Simulation summary

LuAuSi [F-43m], temperature: 300, bands: hse06, carriers: holes, doping: 19 by strained cells' stresses (r2SCAN) => longitudinal elastic constant c$_l$ (input to AMSET) 164 GPa
rock-salt BaS [Fm$\bar{3}$m, no. 225] by r2SCAN => net spin moment 0.00 Bohr magnetons per atom
Li2Ge2Te3 [R-3m] by r2SCAN => average volume per atom 25.2 Å^3/atom
Cu$_2$MgO$_3$ [Pmmn, no. 59] by r2SCAN+U => calculated band gap 2.03 eV; vs observed: band gap 1.0 eV
CsAg$_2$As [I4$_1$/amd, no. 141] by HSE06+D3 => calculated smallest direct band-gap energy E$_g$,dir 1.33 eV, ρ 5.26 g/cm3
NaTaO$_2$ [P6$_3$/mmc, no. 194] by r2SCAN => ρ 9.07 g/cm3, energy above the lowest-energy combination of other phases 15 meV/atom, atomisation energy per atom 6.10 eV per atom
Be2GeSiN4 [Pmn21] by DD-RSH-CAM with spin-orbit coupling => calculated difference between the lowest direct and fundamental band gaps (E$_{dir}$ − E$_g$) in DD-RSH-CAM 0.00 eV
ScMg7N2 [P-3m1] by r2SCAN => average volume per atom 18.1 Å^3/atom
CaSiAs$_2$ [I$\bar{4}$2d, no. 122] by r2SCAN => ρ 3.75 g/cm3, energy above the lowest-energy combination of other phases 74 meV/atom, atomisation energy per atom 3.81 eV per atom
Li$_2$WSe$_4$ [I$\bar{4}$, no. 82] by r2SCAN+rVV10 => calculated band gap 1.53 eV
MnTaTe [F$\bar{4}$3m, no. 216] by DD-RSH-CAM with spin-orbit coupling => calculated band gap 0.74 eV
RuC (110) [F$\bar{4}$3m, no. 216] by r2SCAN => γ$_{surf}$ 2.47 J m⁻²
brannerite-type MgV2O6 [C2/m] by r2SCAN+U => high-frequency dielectric constant 4.68, wavenumber of the lowest optical phonon at the Γ point 159 cm⁻¹, highest Γ-point phonon frequency including LO–TO splitting 1012 cm⁻¹, lowest polar phonon frequency 179 cm⁻¹, Δn(0) 1.58
InPS4 [I-4] by at 0 K, r2SCAN => largest clamped electro-optic coefficient 6.56 pm/V, max. n³r^S/ε (ε parallel to the field) 9.25 pm/V, clamped n³r along the optimal direction 75.7 pm/V
BiAsTe$_3$ [R3m, no. 160], temperature: 300 by Boltzmann equation in r2SCAN+rVV10 => average relative linewidth ⟨Γ/ω⟩ at 300 K from the r2SCAN phonon Boltzmann equation 12.46 %
α-Zr [P6$_3$/mmc, no. 194] by r2SCAN+D4 => net spin moment 0.00 Bohr magnetons per atom
CeTiN$_2$ [R$\bar{3}$m, no. 166] by r2SCAN => ΔH$_f$ -1.72 eV per atom
SrCaAuSb [P4/nmm, no. 129], temperature: 300, bands: hse06, carriers: holes, doping: 19 by phonons at Γ and the response to a field (r2SCAN) => ε$_s$ (AMSET input) 34.9, effective polar phonon frequency in energy units 19 meV
Li$_2$Cd$_3$Te$_4$ [P$\bar{4}$3m, no. 215] by r2SCAN+rVV10 => wavenumber of the lowest optical phonon at the Γ point 32 cm⁻¹, maximum vibrational wavenumber 298 cm⁻¹
Cu2Ti2GeO8 [C2/m] by derived from displacements and Berry phases for the dielectric response (r2SCAN+U) => lowest polar phonon frequency 141 cm⁻¹
CsSiBS$_4$ [I$\bar{4}$, no. 82] by HSE06 => calculated smallest direct band-gap energy E$_g$,dir 4.59 eV
LiLuPt$_2$Be$_8$ [R3m, no. 160] by r2SCAN => shear modulus μ 113 GPa, E 268 GPa
SiP [R-3c] by TASK => calculated TASK band gap indirectness (E$_{dir}$ − E$_g$) 0.19 eV
V$_2$W (311) [Fd$\bar{3}$m, no. 227] by r2SCAN => γ$_{surf}$ 3.29 J m⁻²